compound & space group & system & functional & mean atomic volume [Å3/atom] & experimental value \\
\hline
VNi4Zn3 & I4/mmm & - & r2SCAN & 12 & - \\
B8O & Cm & - & r²SCAN+rVV10 & 7 & - \\
Ti3Ta2B6 & Cmmm & - & r2SCAN & 10 & - \\
γ-CuBr & F-43m, #216 & - & r²SCAN+rVV10 & 22 & volume 23.03 Å³/atom (diffraction) \\
Y$_2$Sc$_2$Tl$_2$O & I4/mmm, #139 & - & r²SCAN+rVV10 & 22 & - \\
Sn$_7$SiO$_{16}$ & Immm, #71 & - & r2SCAN & 12 & - \\
LiAu3Ga & P21/m & no spin & r2SCAN & 17 & - \\
MgFe$_{47}$Ge$_{16}$ & I4/mmm, #139 & - & r2SCAN & 12 & - \\